A substitutional Pt impurity at the Au site in Pd₅Au₂Cu (I4/mmm, no. 139) (Pt doping level: 12.5%) was studied in HISS, where its D(E) averaged from about 0.4 eV below to about 0.4 eV above EF equals 0.583 states/eV per atom. Within PET-OMat-S (machine-learned potential), Hf3N4 (R-3m) is found to have a cell volume per atom of 12.1 Å³ per atom. As measured, Hf3N4 (I-43d) has a volume of 10.75 Å³/atom (diffraction). A neutral Cd antisite on the Th site in ThCdNAs (R-3m, no. 166) (calculated in a cell of 32 atoms) was studied in hybrid DFT (HSE06), where its computed energy gap between occupied and unoccupied states equals 0.000 eV. A (110) film of HfIrSn (approx. thickness 9 Å, Ru instead of the outermost Ir) was studied in DFT (r2SCAN), where its electron work function equals 4.02 eV. Within LAK, a neutral C interstitial defect in Ca₃HfPd₄ (P4/mmm, no. 123) (calculated in a cell of 32 atoms) is found to have a D(E) averaged from about 0.4 eV below to about 0.4 eV above EF of 0.451 states/eV per atom. Ge substituting for As (site 1 of 2) in K2Mo3As3 (P-6m2) (1 in 12) was studied in MACE-MPA-0 (machine-learned potential), where its substitution energy equals 1.00 eV. Within r2SCAN+D3(BJ)-ATM+SOC, the (110) face of Y₂ZnAl (Fm-3m, no. 225) (t_film = 12.6 Å) is found to have a computed band gap of 0.00 eV. Within DFT (r2SCAN), the (010) face of NbW₄Mo (Amm2, no. 38) (t_film = 7.9 Å) is found to have a D(E) averaged from about 0.2 eV below to about 0.2 eV above EF of 0.746 states/eV per atom. Within HISS, the (0001) face of GeSi₅ (R32, no. 155) (H-capped slab of thickness 12.7 Å) is found to have a computed band gap of 1.55 eV. Within BEEF-vdW, MgPdAuZn₅ (C2/m, no. 12) is found to have a computed band gap of 0.00 eV. Within MS-PBEl, Ca₄La (R-3m, no. 166) is found to have a D(E) averaged from about 0.4 eV below to about 0.4 eV above EF of 1.233 states/eV per atom. Within DFT (PBEsol), a substitutional Ag impurity at the Co site in L12 TaCo₃ (Pm-3m, no. 221) (1 out of 24) is found to have a D(E) averaged from about 0.4 eV below to about 0.4 eV above EF of 1.047 states/eV per atom. A sheet of Zr₂TiSe₆ (P-31m, no. 162) (1-layer-thick film) was studied in PET-OMAD-S (machine-learned potential) (remark: doubtful: it includes the strain energy of another functional's geometry), where its ΔEf equals -1.24 eV atom⁻¹. A neutral H interstitial defect in Mg₃Pb₄Se₇ (C2/m, no. 12) (pure-element reservoirs, 42-atom supercell) was studied in DFT (PBEsol), where its E_form equals 1.54 eV. The (110) face of Ba₂EuReO₆ (Fm-3m, no. 225) (t_film = 11.9 Å) was studied in SevenNet-0 (machine-learned potential) (remark: not the ground state), where its surface energy per unit area equals 0.66 J m-2. Within r2SCAN+rVV10, FePt₉Ga₂ (P4/mmm, no. 123) (remark: not the ground state) is found to have a D(E) averaged from about 0.4 eV below to about 0.4 eV above EF of 0.594 states/eV per atom, a degree of spin polarisation around EF of 5.61 % and a maximum atom-resolved spin moment of 3.650 Bohr magnetons.